DFT results

Within PBE, AlB2N3 (space group Imm2) (+2.25% shear strain between [010] and [001]) is found to have a theoretical bandgap of 3.1 eV.
Within r2SCAN, Li₂IrMoO₆ (space group R3, #146) is found to have a theoretical bandgap of 0.0 eV.
TiPd₃Al₂ (space group P3̄m1, #164) (cell parameters taken from TiNi₃Al₂) was studied in PBEsol, where its theoretical bandgap equals 0.0 eV.
NbZr2O6 (space group I4/mmm) was studied in revPBE, where its theoretical bandgap equals 0.0 eV.
Within WC, VCrH (space group Cm, #8) (biaxial ε∥ = +3%, (001) plane) is found to have a theoretical bandgap of 0.0 eV.
InGa₂As₃ (space group Imm2, #44) was studied in PBEsol+D3(BJ), where its theoretical bandgap equals 0.2 eV.
Within PBE, SnPbCd₂Zn₄Te₈ (space group Pm, #6) (biaxial ε∥ = -1.2%, (010) plane) is found to have a theoretical bandgap of 0.9 eV.
Cu₂AlGaO₄ (space group Imm2, #44) (biaxial ε∥ = +0.5%, (001) plane) was studied in LDA, where its theoretical bandgap equals 1.3 eV. Experiment gives unstrained CuAl0.5Ga0.5O2 (alloy, R-3m) a band gap of 2.84 eV (optical absorption).